HSE06 run on Sc2GeTe4 (C2/m), aluminum substitutional on germanium (AlGe), sublattice concentration 1/5 finished: calculated widest gap near the Fermi level = 0.944 eV, calculated gap between filled and empty levels = 0.000 eV
r²SCANh run on α-BaHfP2O8 finished: calculated widest gap near the Fermi level = 6.563 eV, calculated gap between filled and empty levels = 6.563 eV
optB86b-vdW run on YAlO3 (Pnma) finished: calculated widest gap near the Fermi level = 5.638 eV, calculated gap between filled and empty levels = 5.638 eV
PBEsol run on Ba2BiTaO6 (R-3), cesium substitutional on barium (CsBa), sublattice concentration 1/8 finished: calculated widest gap near the Fermi level = 2.634 eV, calculated gap between filled and empty levels = 0.000 eV [measured: Ba2BiTaO6 (R-3): band gap 3.2 eV (film, 40 nm, optical absorption)]
DD-r²SCANH run on InS (Pnnm) finished: calculated widest gap near the Fermi level = 2.422 eV, calculated gap between filled and empty levels = 2.422 eV [measured: band gap 1.9 eV (single crystal, 300 K, optical measurements)]
HSE06 run on 3R-ScCuO2, lanthanum substitutional on scandium (LaSc), sublattice concentration 1/13 finished: calculated widest gap near the Fermi level = 3.589 eV, calculated gap between filled and empty levels = 3.589 eV [measured: undoped ScCuO2 (3-layer polytype, R-3m): optical gap 3.88 eV (powder, UV-vis absorption spectra)]
AK13 run on InAlSb2 (R3m) finished: calculated widest gap near the Fermi level = 1.074 eV, calculated gap between filled and empty levels = 1.074 eV
HSE06 run on monoclinic HfMo2O8 (C2/c), phosphorus substitutional on oxygen (PO) (3-fold site), sublattice concentration 1/32 finished: calculated widest gap near the Fermi level = 1.910 eV, calculated gap between filled and empty levels = 1.910 eV, net spin moment of the cell = 1 μB, largest spin moment on one atom = 0.456 μB
HSE06 run on Cd2ZnSeTe2 (Cm), bromine substitutional on selenium (BrSe), sublattice concentration 1/6 finished: calculated widest gap near the Fermi level = 1.654 eV, calculated gap between filled and empty levels = 0.000 eV
RS-DDH run on chalcopyrite AgInS2 (I-42d) finished: calculated widest gap near the Fermi level = 1.500 eV, calculated gap between filled and empty levels = 1.500 eV [measured: band gap 1.87 eV (chalcopyrite, 300 K)]
r2SCAN run on Na2ZrGe2O7 (P-1) finished: calculated widest gap near the Fermi level = 4.549 eV, calculated gap between filled and empty levels = 4.549 eV
HSE06 run on PtN2 (Pa-3), Ru substituting for Pt, 1 in 8 (remark: doubtful: the run may have ended in a false, metastable or unconverged electronic or spin state) finished: calculated widest gap near the Fermi level = 1.169 eV, calculated gap between filled and empty levels = 0.000 eV, net spin moment of the cell = 0.250 μB, largest spin moment on one atom = 0.020 μB